First-principles data

ScY2AlN4 (space group P-42m) was studied in GGA-PBE, where its lowest q = 0 optical phonon frequency ν_opt (minus sign if imaginary) equals 135.2 1/cm.
K3Li2VF9 (space group Amm2) was studied in PBE+U, where its formation enthalpy equals -3.0 eV/atom.
Within MACE-MPA-0 (machine-learned potential), BaFe2PbO6 (space group P4/mmm) is found to have an atomic volume of 13 Å3/atom.
Within GGA-PBE, Mg2YPO6 (space group Cc) is found to have a formation enthalpy of -2.6 eV/atom.
Within rSCAN, Ba2TaRuO6 (space group P4/mmm) is found to have a magnetic moment per atom of 0.1 μB per atom.
A 2D sheet of InGaNb2S4Se4 was studied in HSE06 (remark: doubtful), where its ionization energy equals 5.9 eV.
Within GGA-PBEsol, SnIn (space group Imma) is found to have a formation enthalpy of 0.0 eV/atom.
ordered Nb0.5Ta0.5N (space group P-3m1) was studied in r²SCAN, where its formation enthalpy equals -1.1 eV/atom.
Within GGA-PBEsol, ErNi4Au (space group F-43m) is found to have a magnetic moment per atom of 0.6 μB per atom.
Within GGA-PBE, ordered WS1.25Se0.75 (space group P3m1) ((0001) biaxial strain, ε = -3%) is found to have a calculated E_gap of 0.7 eV.
CoMoSi4 (space group Cmmm) was studied in WC, where its magnetic moment per atom equals 0.1 μB per atom.
Cd2HgSeTe2 (space group I-4m2) was studied in HSE03, where its calculated E_gap equals 0.6 eV.
Within r²SCAN, SrSb2Cr2O8 (space group R-3) is found to have a magnetic moment per atom of 0.5 μB per atom.
Al3P2As (space group P3m1) (+2.25% biaxial strain in the (10-10) plane) was studied in GGA-PBEsol, where its lowest q = 0 optical phonon frequency ν_opt (minus sign if imaginary) equals 76.38 1/cm.
As measured, unstrained NaVO2 (C2/m) has an ordered moment of 0.98 μB (powder, for V). Within HSE06, NaVO2 (space group R-3m) ((001) biaxial strain, ε = +3%) (remark: not the ground state) is found to have a largest local magnetic moment (spin contribution) of 1.855 Bohr magnetons.
In2Al5As7 (space group I-4m2) was studied in HSE06, where its calculated E_gap equals 1.9 eV.